crystal  symmetry  system  method  remark  calculated energy band gap [eV]  experimental value
CuGaS2  R-3m  -  DFT-PBEsol  -  0.45  CuGaS2 (chalcopyrite, I-42d): band gap 2.4 eV (direct)
tetragonal Lu$_{2}$Pd$_{2}$PBiO$_{2}$  P4mm, no. 99  -  hybrid DFT (HSE06)  -  0.00  -
orthorhombic titanium tetrafluoride (TiF$_{4}$)  Fdd2, no. 43  -  EV93  -  4.67  -
hexagonal BaCu$_{2}$  P6/mmm, no. 191  -  DFT (r2SCAN)  -  0.00  -
trigonal Mg$_{3}$Zn$_{3}$Se$_{5}$Te  P3m1, no. 156  -  hybrid DFT (HSE06)  -  1.73  -
MgSiO3 post-perovskite  Cmcm  +2.25% shear strain between [010] and [100]  r2SCAN+D3(BJ)-ATM  -  6.11  unstrained MgSiO3 (enstatite, Pbca): band gap 8.8 eV (300 K, normal-incidence specular reflectance)
rhombohedral Ba$_{2}$BiNbO$_{6}$  R$\bar{3}$, no. 148  -2% equibiaxial strain in (0001)  hybrid DFT (HSE06)  -  3.08  Ba2BiNbO6 (double perovskite, R-3): band gap 2.8 eV (film, 300 K, UV-vis-NIR absorption)
cubic Nb$_{6}$PdGa  Pm$\bar{3}$, no. 200  -  hybrid DFT (HSE06)  -  0.00  -
trigonal ordered Mg$_{0.5}$Zn$_{0.5}$O  P$\bar{3}$m1, no. 164  under 10 GPa  hybrid DFT (HSE06)  -  4.04  Mg0.5Zn0.5O (alloy): band gap 4.5 eV (film, metastable solid solution)
orthorhombic TaNb$_{2}$Mo  Immm, no. 71  -  hybrid DFT (HSE06)  -  0.00  -
rhombohedral Ga$_{3}$AlP$_{3}$As  R3m, no. 160  -  HISS+SOC  -  2.37  -
LiAg2SO4F  P-42m  -  hybrid DFT (HSE06)  -  2.98  -
CaHfN2  R-3m  -  hybrid DFT (HSE06)  -  1.48  -
Ca5Sb2OTe  P4/mmm  -  hybrid DFT (HSE06)  -  1.57  -
SrCaAuSb  F-43m  -0.75% uniaxial strain along [100]  evGW0@r2SCAN  -  0.78  -
orthorhombic strontium pyrotantalate (Sr$_{2}$Ta$_{2}$O$_{7}$)  Cmcm, no. 63  under 5 GPa  RS-DDH  -  5.13  Sr2Ta2O7 (Cmcm) at ambient pressure: band gap 4.6 eV
trigonal HfZrTiSe$_{6}$  P312, no. 149  under 1.5 GPa  vdW-DF-cx  -  0.00  -
KHg2InSe4  I222  -  evGW0@r2SCAN  -  2.73  -
orthorhombic calcium magnesium silicide (CaMgSi)  Pnma, no. 62  -  hybrid DFT (HSE06)  -  0.31  band gap 0.26 eV (photoemission)
hexagonal ordered Si$_{0.5}$Sn$_{0.5}$  P$\bar{6}$m2, no. 187  -  DFT (LDA)  doubtful: the gap is so narrow that the bands may be crossed or inverted  0.12  -
Ge2BiGaSe5  Cm  on the lattice of Ge2BiSbSe5  evGW0@r2SCAN  -  0.78  -
monoclinic YScC  P2/m, no. 10  uniaxial [010] strain of +2.4%, laterally clamped  hybrid DFT (HSE06)  -  0.00  -
tetragonal Sr$_{2}$Fe$_{2}$OSe$_{2}$F$_{2}$  I4/mmm, no. 139  under 12 GPa  hybrid DFT (HSE06)  doubtful  1.08  -
trigonal HfSnS$_{4}$  P3m1, no. 156  -  HSE06+D3(BJ)  -  2.03  -
CsCl-type RhIn  -  -1% equibiaxial strain in (001)  HSE03  -  0.00  -
Rb5BrI4  I4/mmm  -  mBEEF  -  4.77  -
rhombohedral ordered HgSe$_{0.5}$Te$_{0.5}$  R3m, no. 160  (11$\bar{2}$0) in-plane biaxial strain of +4.5%, no out-of-plane cell relaxation  hybrid DFT (HSE06)  -  0.00  -
Zn2SnSe2S2  C2  -  evGW0@PBEsol  -  2.54  -
rhombohedral Cs$_{2}$PbSe$_{2}$O$_{8}$  R$\bar{3}$m, no. 166  at the lattice parameters of Rb$_{2}$PbSe$_{2}$O$_{8}$  hybrid DFT (HSE06)  -  5.25  -
trigonal InAuNiSn  P3m1, no. 156  -  HSEsol+SOC  -  0.00  -
orthorhombic CsAuCdSe$_{2}$  Cmme, no. 67  -  MS2  -  2.12  -
cubic Ti$_{6}$PtGa  Pm$\bar{3}$, no. 200  -  WC  -  0.00  -